Calculated properties

With r2SCAN meta-GGA, we obtain for InGaSe3 [P61] a bulk elastic modulus of 29 GPa.
Calculations on Ca3WO6 [P21/c] with HSEsol yield a theoretical energy gap of 4.75 eV. When it is measured, the band gap is 3.6 eV (powder, diffuse reflectance).
Calculations on La5As4S [Immm] with linear response in r²SCAN yield an electron-phonon interaction constant λ of 0.18.
Calculations on ZnFe2V3O11 [P-1] with r²SCAN+U yield a magnetization M of 0.00 μB/atom.